CsCl-type YCu / PBEsol / mean atomic volume: 20 Å³/atom
Ag2 Ga1 In1 in P4/mmm, tetragonal, constrained to the Ag2InSn lattice / r2SCAN / in-plane ρ0 × λ (⊥ c): 8.569 10⁻¹⁶ Ω m² / bulk resistivity × MFP, c direction: 10.07 10⁻¹⁶ Ω m²
cubic perovskite caesium cadmium fluoride in Pm-3m, cubic, ε_biax = +2% in the (001) plane / rSCAN / CBM effective mass: 0.42 mₑ
rock-salt MgSe in Fm-3m, +5.4% shear strain between [110] and [001] / PBE0@PBE / calculated E_gap: 3.1 eV [expt.: unstrained MgSe (zinc blende, F-43m): band gap = 4.05 eV (300 K)]
La1 O2 Rb1 in R-3m, rhombohedral / PBEsol / lowest optical-branch frequency at the BZ center (negative for an imaginary mode): 61.64 cm⁻¹ / average lattice thermal conductivity at 300 K: 4.488 W/m·K / lattice thermal conductivity perpendicular to the c axis at 300 K: 5.603 W/m·K / c-axis lattice thermal conductivity at 300 K: 2.256 W/m·K / κl,avg (300 K, no isotope scattering): 4.508 W/m·K
Au1 In1 Pd1 Sb1 in P3m1, trigonal / PET-OMAD-S (machine-learned potential) / ΔEf: -0.3 eV atom⁻¹
AlB2-type TaB2 in P6/mmm / PBE+rVV10L / mean atomic volume: 9 Å³/atom [expt.: volume = 8.98 Å³/atom (diffraction)]
aluminium orthophosphate in I-4, tetragonal / PBEsol / lowest optical-branch frequency at the BZ center (negative for an imaginary mode): 112.6 cm⁻¹
zinc-blende ZnSe in F-43m, cubic, at a pressure of 1 GPa / PET-OMAD-S (machine-learned potential) (remark: without LO-TO splitting) / highest optical phonon frequency at Γ: 213 cm⁻¹ [expt.: ZnSe (zinc blende, F-43m) at ambient pressure: highest zone-centre phonon = 205 cm⁻¹ (powder, 300 K, Raman scattering)]
Nb2CSn MAX phase in P63/mmc / PBE / mean atomic volume: 16 Å³/atom
hcp lanthanum metal, at a pressure of 2 GPa / PBEsol (remark: doubtful) / Fermi velocity averaged over the Fermi surface: 3.646 10⁵ m/s
RuAgRh2 in P3m1 / r2SCAN / ΔEf: 0.2 eV atom⁻¹